Computed values

compound, symmetry, case, functional, remark, result, expt.
Mg2Sc2Cu3Zn, P-4m2, -, PET-OMat-S (machine-learned potential), -, lowest Γ-point phonon frequency excluding acoustic modes (imaginary reported as negative) 51.36 cm-1, -
Pb3S2BrCl, Cm, -, DFT (r2SCAN), -, lowest Γ-point phonon frequency excluding acoustic modes (imaginary reported as negative) 36.41 cm-1, -
Ag, -, under uniaxial strain of +2% in the [110] direction, DFT (LDA), -, atomic volume 16.1 Å3/atom, unstrained Ag (Fm-3m): volume 16.87 Å³/atom (diffraction)
Ag2GaAlS4, I-4, -, DFT (PBEsol), -, low-frequency dielectric constant 9.1, -
Co2AgAl, P3m1, -, hybrid DFT (HSE06), "doubtful: the run may have ended in a false, metastable or unconverged electronic or spin state", lowest Γ-point phonon frequency excluding acoustic modes (imaginary reported as negative) -257.1 cm-1, -
Nb3Ru, Fm-3m, pressurized to 15 GPa, HISS, without LO-TO splitting, maximum zone-center phonon frequency (no LO-TO splitting) 263 cm-1, -
VFe4Pd, F-43m, -, MACE-MPA-0 (machine-learned potential), -, atomic volume 12.7 Å3/atom, -
H4SnAs2F2, C2/m, -, HSE06+D3(BJ), -, formation energy from the elements -0.55 eV per atom, -
ScNiAs, F-43m, -0.5% (001) biaxial strain, DFT (PBEsol), -, strain-induced change in total energy 0.677 meV atom⁻¹; mean in-plane stress σ∥ (positive = tensile) -1.232 GPa, -
Nb2Ag, I4/mmm, -, DFT (r2SCAN), -, atomic volume 17.7 Å3/atom, -
ScInN2, R-3m, +0.8% (0001) biaxial strain, DFT (r2SCAN), -, atomic volume 12.2 Å3/atom, -
Ca4NSbTe, Cmcm, -, DFT (PBEsol), -, atomic volume 25.3 Å3/atom, -
In4Sn, C2/m, -1.5% biaxial strain in the (001) plane, DFT (r2SCAN), -, atomic volume 26.2 Å3/atom, -
Al5PAsSb3, R3m, -, PET-OMat-S (machine-learned potential), -, atomic volume 26.9 Å3/atom, -
BaSrBiVO6, R3, -, DFT (PBEsol), -, computed electronic band gap 1.72 eV, -
Zr3C2, P-3m1, -, DFT (PBEsol), -, bulk elastic modulus 150 GPa, -
AuC2N3, Cmcm, -, r2SCAN+D3(BJ), -, mass density 5.346 g/cm3; average nearest-neighbor distance 1.317 Å; unit-cell parameter a 3.369 Å; length of lattice vector b 5.802 Å; lattice parameter c 16.71 Å, -
TiAuZnSi, Pmmm, -, r2SCAN+SOC, -, formation energy from the elements -0.36 eV per atom, -
Mo2Co3Cu, P-6m2, -, MACE-MPA-0 (machine-learned potential), -, bulk elastic modulus 196 GPa, -
InAl4SbAs4, R3m, -1% (11-20) biaxial strain, DFT (PBEsol), -, atomic volume 24.7 Å3/atom, -
InAl5As3Sb3, P3m1, -, TASK, -, computed electronic band gap 1.56 eV, -
InAl4Sb5, I-4m2, -, DFT (r2SCAN), -, atomic volume 30.5 Å3/atom, -
KPbIrH6, P3m1, -, PET-OMat-S (machine-learned potential), doubtful: it relaxed to a cell whose proportions differ from the given one's by over 8%; without LO-TO splitting, maximum zone-center phonon frequency (no LO-TO splitting) 2046 cm-1, -
Ba2GaAl7, P-4m2, -, hybrid DFT (HSE06), -, formation energy from the elements -0.31 eV per atom, -
Co2HfSi2, I4/mmm, +1.5% (100) biaxial strain, DFT (PBEsol), without LO-TO splitting, maximum zone-center phonon frequency (no LO-TO splitting) 511 cm-1, -
chalcopyrite ZnSnAs2, I-42d, under uniaxial strain of -2.4% in the [001] direction, vdW-DF2, "doubtful: differences from other cells or methods may come from unequal k-meshes, smearings or other settings", lowest Γ-point phonon frequency excluding acoustic modes (imaginary reported as negative) 53.24 cm-1, -
NbVAu8, Cmmm, -, hybrid DFT (HSE06), -, formation energy from the elements -0.10 eV per atom, -
AuCuIn4, P4/mmm, -0.5% (110) biaxial strain, DFT (r2SCAN), -, atomic volume 22.2 Å3/atom, -
Sc2PBi, P6_3/mmc, pressurized to 1 GPa, WC, -, average DOS within approximately ±0.2 eV of the Fermi level 0.525 states/eV per atom, -
TlGa3Al2P6, P3m1, -, DFT (PBEsol), -, electron band mass 0.18 mₑ, -
Ta4CN, C2/m, -, AM05, -, computed electronic band gap 0.00 eV, -
Cd2ZnSeTe2, I-4m2, sheared by +3.6% between the [001] and [100] axes, rev-vdW-DF2, -, lowest Γ-point phonon frequency excluding acoustic modes (imaginary reported as negative) -62.22 cm-1, -